Q: What does SCAN give for cubic AlSb?
A: The volume is 29.4 Å³ per atom.
When it is measured, the volume is 28.86 Å³/atom (diffraction).

Q: What does DFT (r2SCAN) give for LaSO in Cmce?
A: The volume is 19.5 Å³ per atom.
In the lab, it shows a volume of 19.43 Å³/atom (diffraction).

Q: What does DFT (PBEsol) give for epsilon-Cu3Sn in Pmmn?
A: The volume is 13.9 Å³ per atom.
When Cu3Sn (Pmmn) is measured, the volume is 14.05 Å³/atom (diffraction).

Task: estimate the DFT (LDA) result for tetragonal Sr2HfTiO6 in I4/m.
Answer: volume 12.3 Å³ per atom

Task: estimate the MACE-MPA-0 (machine-learned potential) result for Na2AgAl3O6 in C2/m.
Answer: volume 10.3 Å³ per atom

Q: What does DFT (PBEsol) give for orthorhombic SnSiO4 in Cmmm?
A: The volume is 9.9 Å³ per atom.

Task: estimate the DFT (PBEsol) result for La2CCl in R-3m.
Answer: volume 22.7 Å³ per atom
In experiments on La2CCl (R-3m), the volume is 23.54 Å³/atom (diffraction).

Task: estimate the DFT (PBE) result for orthorhombic Na4AgCl5 in Immm.
Answer: volume 22.7 Å³ per atom

Task: estimate the SevenNet-0 (machine-learned potential) result for SnGeF4 in C2221.
Answer: volume 18.1 Å³ per atom

Q: What does DFT (r2SCAN) give for W6Mo in P-1?
A: The volume is 15.9 Å³ per atom.

Q: What does DFT (PBEsol) give for TiMnGa2 in Pmmm?
A: The volume is 14.1 Å³ per atom.

Q: What does SevenNet-l3i5+D3(BJ) (machine-learned potential) give for monoclinic Mo2S3Se in Pm?
A: The volume is 17.9 Å³ per atom.

Q: What does DFT (PBEsol) give for LiNbO3-type GaFeO3 in R3c (remark: not the ground state)?
A: The volume is 10.0 Å³ per atom.

Task: estimate the DFT (PBE) result for triclinic WTiSi4 in P-1.
Answer: volume 13.9 Å³ per atom

Q: What does DFT (PBEsol) give for orthorhombic NiSi in Pmmn?
A: The volume is 11.3 Å³ per atom.
When NiSi (Pnma) is measured, the volume is 12.15 Å³/atom (diffraction).

Q: What does rigid-ion Morse (force field) give for rock-salt ZnO in Fm-3m?
A: The volume is 9.1 Å³ per atom.
Measurements on ZnO (P63mc) find a volume of 11.80 Å³/atom (diffraction).

Task: estimate the PBE+D3(BJ) result for α-cristobalite SiO2.
Answer: volume 12.5 Å³ per atom
Measurements on it find a volume of 14.35 Å³/atom (diffraction).

Q: What does PET-OMat-S (machine-learned potential) give for tetragonal ZrNbCN in P4/mmm?
A: The volume is 11.9 Å³ per atom.

Task: estimate the SevenNet-0 (machine-learned potential) result for Au3In in Pmmn (remark: doubtful: it relaxed to a cell whose proportions differ from the given one's by over 8%).
Answer: volume 19.1 Å³ per atom
As measured, it has a volume of 17.98 Å³/atom (diffraction).

Q: What does DFT (LDA) give for tetragonal ScInN2 in P4/mmm?
A: The volume is 11.7 Å³ per atom.

Task: estimate the DFT (PBE) result for YIn2N3 in Immm.
Answer: volume 13.6 Å³ per atom

Q: What does GFN1-xTB (tight binding) give for cubic SiGe7 in P-43m?
A: The volume is 24.0 Å³ per atom.

Task: estimate the DFT (PBEsol) result for Mn in Im-3m (remark: doubtful).
Answer: volume 10.4 Å³ per atom
Experimentally, Mn (I-43m) has a volume of 12.21 Å³/atom (298 K, diffraction).

Q: What does DFT (PBEsol) give for Hf3TaC4 in P-43m?
A: The volume is 15.1 Å³ per atom.